Sr2ScZrO6 (strontium scandium zirconium oxide) (P2_1/c) by r²SCAN => unit-cell parameter a 5.783 Å, b 5.824 Å, c lattice constant 10.02 Å, ρ 4.904 g/cc, ⟨d_NN⟩ 2.178 Å, conventional unit-cell parameter β 125.2 degrees
Sr2AlGeAs (P2_1/m) by PET-OMat-S (machine-learned potential) => polycrystalline shear modulus in the Voigt-Reuss-Hill approximation 16.68 GPa, E_VRH 42.61 GPa, Voigt-Reuss-Hill Poisson ratio ν_VRH 0.278, polycrystalline P-wave velocity 3.752 km s⁻¹, shear sound speed (polycrystalline) 2.082 km s⁻¹, elastic Debye temperature θ_D 221.7 K
KB$_{3}$H$_{8}$ (potassium octahydrotriborate) (P2$_{1}$/m, No. 11), Zn incorporated on the B sublattice (4-fold site), 8.33% Zn by DFT-LDA => net spin magnetization integrated over the cell 1 μ_B, maximum site-projected spin moment 0.379 μ_B
HfTeSe4 (C2/m), neutral missing Te atom (VTe), 36-atom cell, from the pure elements by HSE06+D3(BJ) (remark: doubtful: it includes the strain energy of another functional's geometry) => defect formation enthalpy ΔH_f 1.67 eV
YBiS (P4/nmm) by r²SCAN (remark: doubtful) => near-Fermi-level density of states (DOS, window half-width ≈ 0.4 eV) 0.094 states/eV per atom
U3O8 (P-31m) by GGA-PBEsol => unit-cell parameter a 6.401 Å, c lattice constant 4.131 Å, ρ 9.541 g/cc, ⟨d_NN⟩ 2.118 Å, mean interatomic distance between uranium and its 6 nearest neighbouring atoms 2.187 Å; vs experiment: a = 6.815, c = 4.136 Å (diffraction); U3O8 (phase not stated): density = 8.38 g/cm³ (298 K, orthorhombic)
scheelite-type scandium orthovanadate (I4_1/a), Bi-for-Sc substitution (Bi_Sc), 1 in 8 by MN15 => calculated widest band gap in the vicinity of the Fermi level 5.285 eV, calculated energy gap between occupied and unoccupied states 5.285 eV; vs experiment: undoped ScVO4 (I41/amd): optical gap = 3.49 eV (77 K, lowest band of the luminescence excitation spectrum)
B2NP(100) surface (Pmn2_1), 4.3 Å film by HSE => ionization potential 6.51 eV
Ba2InGa3O8 (barium indium gallium oxide) (R-3m) by PBEsol+D3 => calculated energy band gap 1.29 eV
Mo5WFe2S8 (molybdenum tungsten iron sulfide) (P1) by GGA-PBEsol => calculated energy band gap 0.00 eV
Ti2TaNi2Al5 intermetallic (P4/mbm) by r²SCAN => near-Fermi-level density of states (DOS, window half-width ≈ 0.4 eV) 0.589 states/eV per atom
AuAg intermetallic (Pmma), (001) surface, 10.0 Å film by AM05 => near-Fermi-level density of states (DOS, window half-width ≈ 0.2 eV) 0.271 states/eV per atom
Hf6TiC7 (hafnium titanium carbide) (R-3m), neutral H interstitial (H_i), 42-atom cell, from the pure elements by PET-OMat-S (machine-learned potential) => defect formation enthalpy ΔH_f 0.36 eV
Sc4CSb2 (I4/mmm) by BEEF-vdW => near-Fermi-level density of states (DOS, window half-width ≈ 0.4 eV) 0.767 states/eV per atom
BaCaMnTe3 (Cmcm), As substituting for Te (6-fold site), 1 in 18 by WC (remark: not the ground state) => calculated widest band gap in the vicinity of the Fermi level 0.580 eV, calculated energy gap between occupied and unoccupied states 0.000 eV
Ni4Zn3Ge (Fmmm) by LAK => near-Fermi-level density of states (DOS, window half-width ≈ 0.4 eV) 0.467 states/eV per atom
TiCoPtGa intermetallic, (100)-oriented film, about 10 Å thick, with Al for the outermost Ga by HSE => workfunction 4.33 eV
stannite Cu2CdSnSe4 (I-42m), Cr substituting for Cu, 1 in 10 by GGA-PBEsol (remark: doubtful: the moment doesn't fit the electron count, so bands are partly filled on this k-mesh) => net spin magnetization integrated over the cell 4.25 μ_B, maximum site-projected spin moment 3.515 μ_B
Y3Au2Al7 (R-3m) by SCAN => near-Fermi-level density of states (DOS, window half-width ≈ 0.4 eV) 0.354 states/eV per atom
Ga2Al4N3P3 (Cm), neutral Al vacancy (site 4 of 4), 48-atom cell by r²SCAN => calculated widest band gap in the vicinity of the Fermi level 0.935 eV, calculated energy gap between occupied and unoccupied states 0.000 eV
Sn2Ge3Se2Te3 (R3m) by r²SCAN => effective mass of electrons 0.25 m0
Ti2Se3 (titanium selenide) (R-3c), (10-11) surface, 10.3 Å film by HSE => E_vac − E_CBM 4.81 eV
CsCl2 (I4/mmm), neutral Ar interstitial, 30-atom cell by GGA-PBEsol => calculated widest band gap in the vicinity of the Fermi level 2.552 eV, calculated energy gap between occupied and unoccupied states 2.552 eV
BaNiGa2 intermetallic (Cmcm), (001) surface, 14.1 Å film by GGA-PBEsol => workfunction 3.49 eV
LaMnSbO6 (P312), neutral O interstitial (O_i), 27-atom cell by TASK => net spin magnetization integrated over the cell 9 μ_B, maximum site-projected spin moment 3.070 μ_B
NiCu3 intermetallic (P-6m2), (11-20) surface, 5.0 Å film by r²SCAN => workfunction 4.35 eV
In2AlAs3 (Cmc21) by HSE => E_form -0.44 eV atom⁻¹
Sb2SSeTe, neutral Se antisite on the S site (SeS) (site 2 of 2) in a sheet, 20-atom cell by GGA-PBEsol => E_vac − E_CBM 4.63 eV
clinopyroxene magnesium metagermanate, Cu-for-Mg substitution (CuMg) (site 1 of 2), 1 in 8 by GGA-PBEsol => net spin magnetization integrated over the cell 1 μ_B, maximum site-projected spin moment 0.656 μ_B
Ca2BiS (calcium bismuth sulfide) (R-3m) by GGA-PBEsol => minimum optical phonon frequency ω_min at the Γ point (imaginary modes negative) 87.47 1/cm
Nb2Cr (I4/mmm), neutral Cr vacancy, 27-atom cell, Cr-rich by GGA-PBEsol => defect formation enthalpy ΔH_f 1.91 eV
MgRuNiAl intermetallic (F-43m), (110) surface, 16.8 Å film by r²SCAN+rVV10 => surface energy σ 2.25 J/m2